Calculated properties

* AlPt$_{2}$ScCa in I-4m2: GGA-PBEsol volume per atom 20.0 Å³ per atom
* BaAu2Sn in R-3m: r²SCAN volume per atom 27.9 Å³ per atom
* Rh5Ni4 in I4/mmm: PET-OMat-S (machine-learned potential) volume per atom 12.7 Å³ per atom
* Ti$_{4}$SiN$_{2}$ in Cmcm: r²SCAN volume per atom 12.1 Å³ per atom
* Ni$_{2}$Pt$_{3}$Co in C2/m: SevenNet-l3i5 (machine-learned potential) volume per atom 13.4 Å³ per atom
* Re8CrFeSi6 in I-42m: MACE-MPA-0 (machine-learned potential) volume per atom 13.1 Å³ per atom
* CoRu$_{7}$ in P-6m2: r²SCAN volume per atom 13.2 Å³ per atom
* Al$_{4}$AgCu$_{3}$Co$_{2}$ in Amm2: GGA-PBEsol volume per atom 13.4 Å³ per atom
* Pt$_{4}$Nb$_{3}$TaSi$_{4}$ in Pm: PET-OMat-S (machine-learned potential) volume per atom 15.4 Å³ per atom
* Al$_{8}$Cu$_{5}$CoNi$_{2}$ in Amm2: MACE-MPA-0 (machine-learned potential) volume per atom 12.6 Å³ per atom
* Au$_{6}$Rb$_{4}$Cs$_{2}$Sb$_{3}$As in Pm: AM05 volume per atom 33.4 Å³ per atom
* Sc3CuAg2Se6 in P-31m: LDA volume per atom 19.7 Å³ per atom
* NaO in P63/mmc: r2SCAN+D4 volume per atom 12.1 Å³ per atom [experiment: NaO (P-62m): volume 12.48 Å³/atom (diffraction)]
* PbSr$_{3}$Sb$_{2}$O in I4mm: SevenNet-0 (machine-learned potential) volume per atom 30.5 Å³ per atom
* CoCr$_{3}$Te$_{8}$ in C2/m: rVV10 volume per atom 26.0 Å³ per atom
* L12 TiCo3 in Pm-3m: MACE-MPA-0 (machine-learned potential) volume per atom 11.7 Å³ per atom [experiment: volume 11.80 Å³/atom (diffraction)]
* Cu2SnTe3 in Cm: LDA volume per atom 27.5 Å³ per atom
* monoclinic WZnO$_{4}$: PET-OMAD-S (machine-learned potential) volume per atom 10.9 Å³ per atom [experiment: volume 11.07 Å³/atom (293 K, diffraction)]
* Co$_{2}$ZrP$_{2}$ in P-3m1: r²SCAN volume per atom 13.9 Å³ per atom
* TiAg8 in I4/mmm: r²SCAN volume per atom 17.3 Å³ per atom
* Ta2Mn3Ni in R-3m: PET-OMat-S (machine-learned potential) volume per atom 13.0 Å³ per atom
* Cu$_{3}$RuY$_{4}$ in P4/mmm: r²SCAN volume per atom 20.5 Å³ per atom
* Ba$_{2}$CdAsBi in Cmc2$_{1}$: r²SCAN volume per atom 36.4 Å³ per atom
* Ca$_{2}$Sr$_{2}$SiGe$_{3}$N$_{4}$ in Pm: PET-OMat-S (machine-learned potential) volume per atom 17.2 Å³ per atom
* Cu$_{8}$Ge in I4/mmm: GGA-PBEsol volume per atom 11.7 Å³ per atom
* Mn$_{3}$VTe$_{8}$ in R-3m: r2SCAN+rVV10 volume per atom 26.9 Å³ per atom
* NbZrHf$_{2}$S$_{8}$ in Pm: rVV10 volume per atom 22.0 Å³ per atom
* Zr4SnC2Sb in Amm2: GGA-PBEsol volume per atom 17.6 Å³ per atom
* NiPtCoFe$_{3}$ in P4mm: GGA-PBEsol volume per atom 11.8 Å³ per atom
* V3Ag2 in Fmmm: PET-OMat-S (machine-learned potential) volume per atom 15.3 Å³ per atom
* Bi$_{3}$In$_{2}$Sb in P-6m2: r2SCAN+rVV10 volume per atom 30.0 Å³ per atom
* Sc4Hf4Co3IrCu4 in P-43m: GGA-PBEsol volume per atom 15.8 Å³ per atom